{"compound": "BSiGeAs", "space_group": "I212121", "system": "1 + 1 superlattice", "method": "HSE06", "E_form [eV/atom]": -0.03}
{"compound": "monoclinic ZnCdSb2P2", "space_group": "No. 6", "system": "SL with (m, n) = (1, 1)", "method": "MS0", "remark": "doubtful: it includes the strain energy of another functional's geometry", "E_form [eV/atom]": 0.26}
{"compound": "cubic triiron aluminide", "space_group": "No. 225", "experimental value": "formation enthalpy -78 kJ/mol, or -0.202 eV/atom (assessed experimental data)", "method": "WC", "E_form [eV/atom]": -0.20}
{"compound": "trigonal ordered Mo0.5W0.5Al5", "space_group": "No. 150", "system": "SL with (m, n) = (2, 2)", "method": "mBEEF", "E_form [eV/atom]": -0.23}
{"compound": "monoclinic Mg2Cd4AlGa", "space_group": "No. 12", "system": "SL with (m, n) = (2, 2)", "method": "r2SCAN", "remark": "doubtful: it includes the strain energy of another functional's geometry", "E_form [eV/atom]": 0.01}
{"compound": "PtGeSe", "space_group": "P213", "method": "r2SCAN", "E_form [eV/atom]": -0.60}
{"compound": "cubic ordered Fe3Si0.5Ge0.5", "space_group": "No. 200", "system": "SL with (m, n) = (1, 1)", "method": "PET-OMat-S (machine-learned potential)", "E_form [eV/atom]": -0.18}
{"compound": "tetragonal Co4LiGaGe2", "space_group": "No. 123", "system": "SL with (m, n) = (1, 1)", "method": "optPBE-vdW", "E_form [eV/atom]": -0.19}
{"compound": "orthorhombic ZrTiTa2Co2", "space_group": "No. 67", "system": "SL with (m, n) = (2, 2)", "method": "MACE-MPA-0 (machine-learned potential)", "E_form [eV/atom]": -0.25}
{"compound": "tetragonal IrAl5", "space_group": "No. 123", "method": "SCAN", "remark": "doubtful: it includes the strain energy of another functional's geometry", "E_form [eV/atom]": -0.39}
{"compound": "orthorhombic Ta6FeRu", "space_group": "No. 38", "system": "SL with (m, n) = (1, 1)", "method": "PBEsol", "E_form [eV/atom]": -0.12}
{"compound": "TaW3", "space_group": "Fm-3m", "method": "OFR2", "remark": "doubtful: it includes the strain energy of another functional's geometry", "E_form [eV/atom]": -0.09}
{"compound": "tetragonal Sr6SnSiO2", "space_group": "No. 123", "system": "SL with (m, n) = (1, 1)", "method": "r2SCAN", "E_form [eV/atom]": -1.59}
{"compound": "orthorhombic InGaAsSb", "space_group": "No. 17", "method": "SevenNet-0 (machine-learned potential)", "E_form [eV/atom]": -0.19}
{"compound": "BaLi2O2", "space_group": "I41/amd", "method": "r2SCAN", "E_form [eV/atom]": -2.15}
{"compound": "rhombohedral sodium tantalate", "space_group": "No. 161", "experimental value": "NaTaO3 (orthorhombic perovskite, Pnma): formation enthalpy -1378 kJ/mol, or -2.856 eV/atom (powder, 298 K, oxide melt solution calorimetry with thermochemical cycle)", "method": "PBEsol", "E_form [eV/atom]": -2.70}
{"compound": "trigonal ordered RuSi0.5Ge0.5", "space_group": "No. 164", "system": "SL with (m, n) = (3, 3)", "method": "PET-MAD-S 1.6 (machine-learned potential)", "E_form [eV/atom]": -0.44}
{"compound": "rhombohedral Lu2NAs", "space_group": "No. 166", "method": "OFR2", "remark": "doubtful: it includes the strain energy of another functional's geometry", "E_form [eV/atom]": -1.60}
{"compound": "monoclinic K2AlInSb2", "space_group": "No. 8", "system": "SL with (m, n) = (1, 1)", "method": "PET-OMAD-S (machine-learned potential)", "E_form [eV/atom]": -0.33}
{"compound": "CdHgMg4S2Te3Se", "space_group": "Cm", "system": "2 + 2 superlattice", "method": "PBEsol", "E_form [eV/atom]": -0.80}
{"compound": "tetragonal LaRuIrAsSi", "space_group": "No. 99", "system": "SL with (m, n) = (1, 1)", "method": "optB88-vdW", "remark": "doubtful: it includes the strain energy of another functional's geometry", "E_form [eV/atom]": -0.75}
{"compound": "tetragonal Sc2AuCd", "space_group": "No. 123", "method": "RPA@r2SCAN", "E_form [eV/atom]": -0.56}
{"compound": "rhombohedral Zr2V3W", "space_group": "No. 166", "method": "PBEsol", "E_form [eV/atom]": -0.03}
{"compound": "orthorhombic Ag5Sn", "space_group": "No. 65", "method": "SevenNet-l3i5 (machine-learned potential)", "E_form [eV/atom]": -0.01}
{"compound": "MoPd3", "space_group": "I4/mmm", "method": "r2SCAN-L", "remark": "doubtful: it includes the strain energy of another functional's geometry", "E_form [eV/atom]": 0.00}
{"compound": "orthorhombic ZnSnAsP", "space_group": "No. 24", "system": "SL with (m, n) = (1, 1)", "method": "MACE-MPA-0 (machine-learned potential)", "E_form [eV/atom]": -0.20}
{"compound": "HgGeSb2", "space_group": "I-42d", "method": "OFR2", "remark": "doubtful: it includes the strain energy of another functional's geometry", "E_form [eV/atom]": 0.09}
{"compound": "monoclinic Sc3BiSbTe", "space_group": "No. 10", "system": "SL with (m, n) = (1, 1)", "method": "HSE06", "E_form [eV/atom]": -1.11}
{"compound": "Pb2CdHgS3Se", "space_group": "R3m", "system": "1 + 1 superlattice", "method": "r2SCAN+rVV10", "remark": "doubtful: it includes the strain energy of another functional's geometry", "E_form [eV/atom]": -0.56}
{"compound": "NbMo5", "space_group": "C2/m", "method": "HSE06", "E_form [eV/atom]": -0.07}
{"compound": "cubic MnCoPtGa", "space_group": "No. 216", "method": "PBEsol", "E_form [eV/atom]": -0.36}
{"compound": "orthorhombic Co4Pt2Cu3Ni3", "space_group": "No. 26", "system": "SL with (m, n) = (2, 2)", "method": "r2SCAN", "remark": "doubtful: it includes the strain energy of another functional's geometry", "E_form [eV/atom]": 0.03}